compound	space group	case	expt.	method	remark	result
La2Co2NiPt	Pmma	m/n superlattice, m = 1, n = 1	-	r2SCAN meta-GGA	-	density of states within about 0.4 eV of the Fermi level 0.794 states/eV per atom; spin polarisation near the Fermi level -23.73 %; largest spin moment on one atom 1.425 μB
HfTiCl6	P-31m	-	-	r2SCAN+D3(BJ)	-	calculated band gap 0.00 eV
Sc2ZnS	Cmcm	-	-	PET-MAD-S 1.6 (machine-learned potential)	-	formation energy -1.25 eV per atom
Cu3Ni3Sn2	P-6m2	m/n superlattice, m = 1, n = 1	-	DFT-LDA	-	volume 12.6 Å³ per atom
VRu3	Pm-3m	-	-	DFT (PBEsol)	-	density of states within about 0.4 eV of the Fermi level 1.130 states/eV per atom; shear modulus (Hill average) 152.3 GPa; Young's modulus (Hill average) 391.9 GPa; elastic constant C11 441.3 GPa; elastic constant C12 239.0 GPa; elastic constant C44 200.4 GPa
BaSi2	P6/mmm	-	BaSi2 (Pnma): formation enthalpy -36.6 kcal/mol (298 K)	DFT-LDA	-	formation energy -0.43 eV per atom
Zr2Co	I4/mmm	-	Zr2Co (I4/mcm): formation enthalpy -79.3 kJ/mol (by direct synthesis calorimetry)	r2SCAN meta-GGA	-	formation energy -0.21 eV per atom
CuNiO2	Pmmm	1 + 1 superlattice	CuNiO2 (phase not stated): band gap 2.4 eV (sol-gel film, grain size 115 nm)	HSE06 hybrid DFT	-	calculated band gap 0.00 eV
LaYAl2O6	P4/mmm	m/n superlattice, m = 1, n = 1	-	HSE06 hybrid DFT	-	median energy of the optical transitions 11.05 eV
Y2Si3Ge3	C2/m	m/n superlattice, m = 2, n = 2	-	r2SCAN+SOC	-	formation energy -0.41 eV per atom
Mg2RuAg	P4/mmm	-	-	DFT (PBEsol)	-	volume 15.9 Å³ per atom
CaIrPtGe2	P4/nmm	-	-	DFT-LDA	-	density of states within about 0.4 eV of the Fermi level 0.376 states/eV per atom
MgAu2Al	P63/mmc	-	-	PET-OMAD-S (machine-learned potential)	-	volume 17.6 Å³ per atom
chalcopyrite ZnSnP2	-	-	-	GLLB-SC	-	electron effective mass 0.10 electron masses
Sr2SiGeO6	P4/mmm	m/n superlattice, m = 1, n = 1	-	DFT (PBEsol)	-	reflectance at 589 nm 14.58 %; refractive index at 589 nm 2.229; extinction coefficient at 589 nm 0.108; refractive index at 193 nm 2.488; extinction coefficient at 193 nm 0.211
ZrTiTe2	P-6m2	1 + 1 superlattice	-	r2SCAN-L	-	density of states within about 0.4 eV of the Fermi level 0.437 states/eV per atom
ScNbN2	P63/mmc	-	-	DFT (PBEsol)	-	formation energy -1.87 eV per atom
AlS	I4/mmm	-	-	r2SCAN meta-GGA	-	formation energy -0.83 eV per atom
Sr2Ni4GaGe	P21/m	2 + 2 superlattice	-	PET-OMat-S (machine-learned potential)	-	volume 19.5 Å³ per atom
Mg2Cd2SSe3	Cm	-	-	HSE06 hybrid DFT	-	formation energy -1.10 eV per atom
Sb3TeS	P2/m	m/n superlattice, m = 1, n = 1	-	HSE06 hybrid DFT	-	density of states within about 0.4 eV of the Fermi level 0.306 states/eV per atom
In8TeSeS2	Pmm2	m/n superlattice, m = 1, n = 1	-	optB88-vdW	doubtful	density of states within about 0.4 eV of the Fermi level 0.280 states/eV per atom
Nb6CoRh	Pm-3	m/n superlattice, m = 1, n = 1	-	SevenNet-0 (machine-learned potential)	-	elastic Debye temperature 303.8 K
BaTaO3	Pm-3m	-	-	HSE03	-	density of states within about 0.4 eV of the Fermi level 0.212 states/eV per atom